Simulation summary

Calculations on a (11-20)-oriented slab of KCs2I3 (≈10-Å-thick layer, film plane {110} in the underlying cubic frame) with HSEsol yield a computed lowest direct bandgap of 4.485 eV.

With HISS, we obtain for monoclinic HPbOI [#12] a computed lowest direct bandgap of 3.433 eV.

Experimentally, bulk SrBiO2Cl (Cmcm) has a band gap of 3.5 eV (powder). Calculations on the (010) surface of SrBiO2Cl [P21/m] (4.2 Å film) with HSEsol yield a computed lowest direct bandgap of 4.203 eV.

Calculations on monoclinic AcHO2 [#4] with HSE06 yield a computed lowest direct bandgap of 5.220 eV.

Calculations on monoclinic NbRhO4(0 0 1) surface [#13] (10.2 Å slab) with HISS yield a computed lowest direct bandgap of 3.248 eV.

With HISS, we obtain for monoclinic Ti2Te3(1 0 0) surface [#12] (18.0 Å slab) (remark: doubtful) a computed lowest direct bandgap of 0.713 eV.

Calculations on a 2D form of rhombohedral ZnS2C2O6F6 [#148] (1L) with HSE06+D3 yield a computed lowest direct bandgap of 8.335 eV and a hole effective mass m_h* harmonically averaged over directions of 2.069 m0.

With r2SCAN+D3(BJ), we obtain for a 2D form of monoclinic SnZrSSe3 [#6] (1L) a computed lowest direct bandgap of 1.340 eV.

Calculations on a sheet of AgHS [Aem2] (1 layer) with HSE06+D3 yield a computed lowest direct bandgap of 3.742 eV and a hole effective mass m_h* harmonically averaged over directions of 0.492 m0.

Calculations on a (010)-oriented slab of IrAsTe (≈12 Å thick, Te → Se substitution at the outermost Te sites) with evGW0@r2SCAN yield a computed lowest direct bandgap of 1.419 eV.

With HISS, we obtain for the (010) surface of CaBiO3 [P21/c] (9.0 Å film) a computed lowest direct bandgap of 2.727 eV.

Calculations on a (100)-oriented slab of AlAgO2 (≈11 Å thick, Ag → Au substitution at the outermost Ag sites) with r2SCAN yield a computed lowest direct bandgap of 2.202 eV.

With HSE06+D3, we obtain for a sheet of In2Ga2SSe3 [Pm] (2 layers) a computed lowest direct bandgap of 2.136 eV.

Calculations on tetragonal Tl2FrCl3(1 0 0) surface [#139] (4.7 Å slab) with N12-SX yield a computed lowest direct bandgap of 4.694 eV.

With HSE12s+SOC, we obtain for a 2D form of rhombohedral CoI3 [#148] (2 monolayers) a computed lowest direct bandgap of 1.507 eV.

With HISS, we obtain for a 2D form of orthorhombic Sn2CaS5 [#59] (1L) a computed lowest direct bandgap of 2.893 eV and a hole effective mass m_h* harmonically averaged over directions of 0.634 m0.

Calculations on tetragonal MgSO4(1 1 0) surface [#141] (7.0 Å slab) with HSE06 yield a computed lowest direct bandgap of 6.991 eV.

With SCAN+rVV10, we obtain for cubic SnPdS [#198] a computed lowest direct bandgap of 0.584 eV.

With HSE06, we obtain for monoclinic Zn3HgSSe3(0 1 0) surface [#8] (8.0 Å slab) a computed lowest direct bandgap of 2.400 eV.

Calculations on chalcopyrite SnZnN2(1 1 0) surface [#122] (8.4 Å slab) with HSE06 yield a computed lowest direct bandgap of 1.465 eV.

With AM05, we obtain for cubic Rb3Bi [Fm-3m] (remark: doubtful: the gap is so narrow that the bands may be crossed or inverted) a computed lowest direct bandgap of 0.144 eV.

Calculations on orthorhombic HgCu2GeSe2Te2(1 1 0) surface [#42] (11.9 Å slab) with HSE12 yield a computed lowest direct bandgap of 0.801 eV.

Calculations on monoclinic RbBS3(0 0 1) surface [#14] (5.6 Å slab) with HISS yield a computed lowest direct bandgap of 3.834 eV.

Calculations on the (1 0 0) surface of orthorhombic gersdorffite (NiAsS) (5.6 Å slab) with HSE06 (remark: doubtful) yield a computed lowest direct bandgap of 0.307 eV.

Calculations on orthorhombic TlKSe3(1 1 0) surface [#36] (12.0 Å slab) with WC yield a computed lowest direct bandgap of 0.898 eV.

Measurements on bulk AlAgS2 (I-42d) find a band gap of 3.13 eV (single crystal, room-temperature gap). With HSE06, we obtain for orthorhombic AlAgS2(0 1 0) surface [#33] (3.9 Å slab) a computed lowest direct bandgap of 3.951 eV.

With HISS, we obtain for rhombohedral ScYCSe(11-20) surface [#160] (5.4 Å slab) a computed lowest direct bandgap of 1.411 eV.

Calculations on triclinic KGeTe3(0 0 1) surface [#2] (6.5 Å slab) with HSEsol+SOC yield a computed lowest direct bandgap of 0.659 eV.

With r2SCAN+rVV10, we obtain for trirutile Li2GeF6 a computed lowest direct bandgap of 7.259 eV.

Calculations on cubic RhAgRb2Cl6(1 1 0) surface [#225] (7.0 Å slab) with HSE06 yield a computed lowest direct bandgap of 2.299 eV.

Calculations on orthorhombic AlGaS3(0 1 0) surface [#62] (3.6 Å slab) with HSE06 yield a computed lowest direct bandgap of 3.807 eV.

With MS1, we obtain for a sheet of GeTe [R-3m] (1 layer) a computed lowest direct bandgap of 0.917 eV.